When monoclinic Sr2LaYAg2Se6 (Cm, No. 8) is calculated with SevenNet-l3i5 (machine-learned potential), the lowest zone-center optical phonon frequency (negative if imaginary) is 18.71 cm-1.
When Sb2Se2Te (R-3m) is calculated with r2SCAN+D3(BJ), the lowest zone-center optical phonon frequency (negative if imaginary) is 47.40 cm-1.
When SiSTe (R-3m) (-0.75% biaxial strain in the (0001) plane) is calculated with r2SCAN+D3(BJ), the lattice parameter a is 3.487 Å, the unit cell dimension c is 38.05 Å, the calculated density is 4.669 g/cc, the average nearest-neighbor distance ⟨d_NN⟩ is 2.463 Å, the shortest Si–X distance (X in the first shell) is 2.367 Å and the longest Si–X distance (X = first-shell neighbor) is 2.367 Å.
We ran HSE06 on MnAlF5 (Immm) (+0.8% biaxial strain in the (100) plane) and found that its lowest zone-center optical phonon frequency (negative if imaginary) is 69.60 cm-1.
We ran PBEsol on monoclinic Cd3Al2GaSb3Te3 (Cm, No. 8) (remark: doubtful) and found that its mean clamped-ion dielectric constant is 11.65 and its long-wavelength refractive index n_∞ averaged over polarisation directions is 3.413.
Experiment gives LaBr3 (P63/m) an optical gap of 5.4 eV (10 K, synchrotron luminescence excitation spectra). When orthorhombic LaBr3 (Cmcm, No. 63) is calculated with DD-RSH-CAM, the theoretical bandgap is 4.8 eV.
When rhombohedral YNi2Ge (R-3m, No. 166) is calculated with WC, the electronic DOS in a window of about ±0.2 eV centered on the Fermi energy is 0.631 states/eV per atom and the mean Fermi speed is 5.025 10⁵ m/s.
We ran PET-OMat-S+D3(BJ) (machine-learned potential) on monoclinic BaAg2SnS2Se2 (C2, No. 5) and found that its average volume per atom is 26 Å³ per atom.
We ran PBEsol on trigonal Rb2LiAlF6 (P-3m1, No. 164) (under biaxial strain of -3% in the (11-20) plane, other dimensions fixed) (remark: without LO-TO splitting) and found that its highest Γ-point phonon frequency is 730 cm-1.
When trigonal TaNbMo4 (P-3m1, No. 164) is calculated with r²SCAN, the formation energy from the elements is -0.1 eV/atom.
As measured, AgAuCl4 (C2/c) has b = 4.101 Å (on the paper's own axes). When AgAuCl4 (C2/c) is calculated with r2SCAN+D3(BJ), the lattice parameter a is 12.43 Å, the b is 4.068 Å, the unit cell dimension c is 13.06 Å, the calculated density is 5.093 g/cc, the average nearest-neighbor distance ⟨d_NN⟩ is 2.371 Å and the angle between the a and c axes of the conventional cell is 118.1 °.
When orthorhombic ZrVNb2N4 (Pmm2, No. 25) (same cell size and shape as ZrTaNb2N4) is calculated with HSEsol+SOC, the electronic DOS in a window of about ±0.2 eV centered on the Fermi energy is 0.354 states/eV per atom.
We ran r2SCAN+SOC on monoclinic Nb4VCrC2N4 (Cm, No. 8) (-3% (100) biaxial strain) and found that its average volume per atom is 10 Å³ per atom.
In experiments on H2 (solid, P63/mmc), the optical gap is 10.9 eV (electronic excitation threshold at zero pressure). We ran PBEsol+D3 on H (Pa-3) (at 2 GPa) and found that its theoretical bandgap is 7.6 eV.
When zinc-blende MgSe (F-43m, No. 216) is calculated with PET-OMAD-S (machine-learned potential), the polycrystalline P-wave velocity is 4.245 km s⁻¹, the S-wave velocity of the polycrystalline material is 1.846 km s⁻¹ and the Debye temperature Θ_D from the average sound velocity is 209.1 K.
Measurements on unstrained TaS2 (P63/mmc) find a volume of 19.18 Å³/atom (diffraction). We ran r2SCAN+D3(BJ)-ATM on 2H-TaS2 (uniaxially strained by -1.5% along [11-20]) and found that its average volume per atom is 19 Å³ per atom.